DFT results

crystal & space group & system & lab value & functional & remark & result \\
\hline
Ga2S2Te & Cc & -1.5% uniaxial strain along [100] & - & B1WC & - & theoretical Eg 2.67 eV \\
orthorhombic In₅Pd₂Sr & Immm, no. 71 & - & - & HSE03 & - & theoretical Eg 0.00 eV \\
tetragonal B₃N₂P & I4̄m2, no. 119 & - & - & DFT-PBEsol & - & ΔHf -0.62 eV per atom \\
trigonal Hg₃Mg₃S₄Te₂ & P3m1, no. 156 & - & - & DFT-HSE06 & - & ΔHf -0.72 eV per atom \\
tetragonal BiYO₂I₂ & P4mm, no. 99 & +3% biaxial strain in the (001) plane, other dimensions held & - & DFT (LDA) & - & theoretical Eg 1.63 eV \\
rhombohedral GaIn₂Lu₂N₅ & R3̄m, no. 166 & - & - & DFT-PBEsol & - & mean atomic volume 12.1 Å3/atom \\
tetragonal Au₂RhSc & I4/mmm, no. 139 & - & - & PET-OMat-S (machine-learned potential) & without LO-TO splitting & highest optical phonon frequency at Γ 217 cm^-1 \\
B8 MgTe & - & - & MgTe (β, wurtzite, P63mc): static permittivity = 6.1 & r²SCAN+D3(BJ)-ATM & - & low-frequency dielectric constant 17.4 \\
diamond cubic Sn & - & +1% biaxial strain in the (110) plane & Sn (diamond cubic (alpha-Sn), Fd-3m): highest zone-centre phonon = 198 cm⁻¹ (film, 300 K, Raman spectroscopy) & PBEsol+D3(BJ) & without LO-TO splitting & highest optical phonon frequency at Γ 190 cm^-1 \\
cubic NbAlPbSrO₆ & F4̄3m, no. 216 & - & - & MACE-MPA-0 (machine-learned potential) & - & bulk modulus K 162 GPa \\
tetragonal Ga₃CoLa & I4mm, no. 107 & - & - & DFT-PBEsol & - & product of resistivity and electron mean free path in the ab plane 9.648 10⁻¹⁶ Ω m²; c-axis resistivity–mean free path product 18.92 10⁻¹⁶ Ω m²; Poisson's ratio (Hill) 0.331; speed of sound (longitudinal, polycrystalline) 4.341 km/s; polycrystalline shear wave velocity 2.181 km/s; θD^el 276.5 K \\
Hg2Zn3STe4 & R3m & - & - & DFT-HSE06 & - & theoretical Eg 0.48 eV \\